DFT results

β-ThCl4 / r²SCAN+rVV10 / net spin moment: 0.00 μB/atom
Po2O7S in Pmn21 / r²SCAN / net spin moment: 0.00 μB/atom
GeAsSe in Pnna / r²SCAN+D4 / density: 4.83 g/cm^3 / E_compound − E_competing phases: -23 meV atom⁻¹ [measured: density = 5.03 g/cm³ (X-ray density, X-ray diffraction)]
K3VO4·3H2O in R3 / r²SCAN / net spin moment: 0.00 μB/atom
InLuBaSe4 in Pnma / r²SCAN+rVV10 / density: 6.50 g/cm^3 / cohesive energy: 4.62 eV atom⁻¹
CrGa4 in Im-3m / r²SCAN / cell volume per atom: 17.6 Å^3/atom
CN-terminated Si-face 3C-SiC(111) / our DFT code (LDA) (remark: counted from the hydrogen-terminated face) / additional surface stress: -2.30 N/m
Zr3AuO in Cmcm / r²SCAN / density: 9.24 g/cm^3 / E_compound − E_competing phases: -11 meV atom⁻¹ / cohesive energy: 6.12 eV atom⁻¹ / DOS at EF: 0.65 per eV per atom
TaO5As in P212121 / r²SCAN / cell volume per atom: 15.2 Å^3/atom
TiO2 in I-42d / r²SCAN+rVV10 / density: 1.91 g/cm^3 / E_compound − E_competing phases: 211 meV atom⁻¹ / cohesive energy: 6.71 eV atom⁻¹ [measured: TiO2 (rutile, P42/mnm): cohesive energy = 6.6 eV per atom; TiO2 (tetragonal 4/mmm): density = 4250 kg/m³ (single crystal)]
Ir3Sc2Ge in P63/mmc / r²SCAN / net spin moment: 0.00 μB/atom
NaKSiO3 in P21 / an estimate of the light of Eu²⁺ (r²SCAN+U ΔSCF and a learned potential's force constants for a structure that it relaxed and DFT didn't) / estimated energy difference between the Eu(II) absorption and emission maxima: 0.45 eV / predicted full width at half maximum of Eu²⁺ emission at room temperature: 271 meV
PbK2Cl6 in Fm-3m / HSE / calculated direct gap Eg^dir: 2.22 eV
AlTa3Ti2C4 in P-6m2 / r²SCAN / net spin moment: 0.00 μB/atom
cubic ReO3 in Pm-3m, (111) surface / r²SCAN / electron work function: 6.06 eV [measured: ReO3 (Pm-3m): work function = 6.75 eV (film, polycrystalline)]
GaTlCl4 in I-42m / r²SCAN+rVV10 / formation energy from the elements: -1.40 eV atom⁻¹
TiSc3As4 (100) surface in Pm-3m / r²SCAN+rVV10 / surface energy per unit area: 0.86 J/m^2
PdSr2As in Pmmn / r²SCAN / cell volume per atom: 28.2 Å^3/atom
HF/trifluoroacetic acid at 200 °C and 10000 Pa / PySCF (B3LYP, small basis) (remark: the pressure is the additive's, beside 1,000 Pa of HF) / saddle-point energy with the helper on the nitride surface: -0.44 eV / helper-mediated fraction of the overall rate on nitride: 0.99 / log10 of the nitride removal rate by etching (nm/min): -0.84 / log (base 10) of the selectivity factor for nitride: 4.12
Cs2AgRhF6 in Fm-3m / r²SCAN / density: 5.67 g/cm^3 / E_compound − E_competing phases: -36 meV atom⁻¹ / cohesive energy: 3.77 eV atom⁻¹
melilite-type ZnCa2Si2O7 / a hybrid's calculation of manganese's light (HSE06 ΔSCF on r²SCAN+U's structure, scaled to measurement) / Mn²⁺ photoluminescence (PL) energy: 2.37 eV
Cu2Lu2Li2P3 (01-13) surface in P-3m1 / r²SCAN / surface energy per unit area: 0.78 J/m^2
IrBaSi3 in I4mm / GGA-PBE / cell volume per atom: 19.5 Å^3/atom
RhBa2 in Cmcm / GGA-PBE / calculated E_gap: 0.00 eV
Mo5SiB2 in I4/mcm / r²SCAN / density: 8.74 g/cm^3 / E_compound − E_competing phases: 3 meV atom⁻¹ / cohesive energy: 6.07 eV atom⁻¹ / DOS at EF: 0.57 per eV per atom [measured: density = 8.8 g/cm³ (T2, tetragonal D8)]
BaPd5 in P6/mmm / BEEF-vdW / calculated E_gap: 0.00 eV
SnP (211) surface in I4mm / r²SCAN+rVV10 / surface energy per unit area: 0.72 J/m^2
Cu9Rb2S6 in Pmm2 / r²SCAN / net spin moment: 0.00 μB/atom
ZrInF7 in P21 / r²SCAN+rVV10 / electron band mass: 0.97 m_0
cubic In2ZnS4 (111) surface / r²SCAN+rVV10 / ionization energy: 5.91 eV
ZnSnF4 in C2/c / r²SCAN / density: 5.12 g/cm^3 / E_compound − E_competing phases: 61 meV atom⁻¹ / cohesive energy: 3.81 eV atom⁻¹
CaSi in Pnma / r²SCAN / net spin moment: 0.00 μB/atom